How well do first-principles methods describe C18H12N4 (P-1)?

Volume: calculated: r2SCAN+rVV10 10.42 Å³/atom; PET-OMAD-S+D3(BJ) (machine-learned potential) 10.2 Å³/atom; HSE06+D3 10.83 Å³/atom; PET-OMat-S+D3(BJ) (machine-learned potential) 10.56 Å³/atom; r2SCAN+D3(BJ)-ATM 10.65 Å³/atom; SevenNet-l3i5+D3(BJ) (machine-learned potential) 10.3 Å³/atom; r2SCAN+D3(BJ) 10.52 Å³/atom; rVV10 10.51 Å³/atom | experiment: 11.19 Å³/atom (295 K, diffraction)